{"formula": "cubic BAs", "sg": "F-43m", "xc": "GW (G0W0 from PBE)", "calculated band gap [eV]": 1.85, "measured": "band gap 1.82 eV (cubic (zinc blende), single crystal, 300 K, UV-visible absorption)"}
{"formula": "As1 Ga1 In1 P1", "sg": "R3m, No. 160", "xc": "HSE06@PBE", "calculated band gap [eV]": 0.74}
{"formula": "K2NiF4-type distrontium stannate", "sg": "I4/mmm, No. 139", "case": "(100)-plane biaxial strain: +2%", "xc": "PBE+D3", "calculated band gap [eV]": 2.58, "measured": "unstrained Sr2SnO4 (Cmce): optical gap 4.6 eV (roughly, at an unstated temperature, by optical absorption)"}
{"formula": "HfSn2S5Se", "case": "sheet, +0.75% biaxial strain in its plane", "xc": "HSE06@PBE", "calculated band gap [eV]": 1.56}
{"formula": "Ge2 Sb1 Sc1 Te5", "sg": "P3m1, No. 156", "case": "(0001)-plane biaxial strain: +1.5%", "xc": "rev-vdW-DF2", "calculated band gap [eV]": 0.37}
{"formula": "Ca2 Sb1", "sg": "I4/mmm, No. 139", "case": "lattice parameters set to Ca2Bi values", "xc": "PBE", "calculated band gap [eV]": 0.00}
{"formula": "Ga1 In1 S3", "sg": "Cm, No. 8", "case": "+1.5% (010) biaxial strain, out-of-plane dimension fixed", "xc": "HSE06@PBE", "calculated band gap [eV]": 1.71, "measured": "unstrained Ga1 In1 S3 (P61): band gap 2.73 eV (imaging spectroscopic ellipsometry)"}
{"formula": "Si6 Ta1 Ti1 V1", "sg": "P2, No. 3", "case": "ε_[010] = +2%, uniaxial", "xc": "vdW-DF-cx", "calculated band gap [eV]": 0.00}
{"formula": "In1 Mg2 O6 V1", "sg": "Cc, No. 9", "case": "(001)-plane biaxial strain: +3%", "xc": "HSEsol", "calculated band gap [eV]": 3.23}
{"formula": "hexagonal diplatinum silicide", "xc": "r2SCAN+rVV10", "calculated band gap [eV]": 0.00}
{"formula": "wurtzite SiGe", "sg": "P63mc", "xc": "LDA (VWN)", "calculated band gap [eV]": 0.27, "measured": "Si0.5Ge0.5 (alloy, amorphous): optical gap 1.45 eV (film, hydrogenated a-Si,Ge:H, about 50 at.% Ge, glow discharge, Tauc plot)"}
{"formula": "ordered TiSi0.5Ge0.5", "sg": "C2/m, No. 12", "case": "(001)-plane biaxial strain: -1%", "xc": "PBE", "calculated band gap [eV]": 0.00}
{"formula": "rock-salt PbSe", "sg": "Fm-3m", "xc": "GW (G0W0 from PBEsol)", "calculated band gap [eV]": 0.59, "measured": "band gap 0.27 eV (halite)"}
{"formula": "Ir2Co3", "sg": "Immm", "xc": "r²SCAN", "calculated band gap [eV]": 0.00}
{"formula": "Si1 Sn1 Te1", "sg": "P4/nmm, No. 129", "xc": "rev-vdW-DF2", "calculated band gap [eV]": 0.00}
{"formula": "Li2 Nb1 O6 Ta1", "sg": "R3, No. 146", "xc": "AM05", "calculated band gap [eV]": 3.54}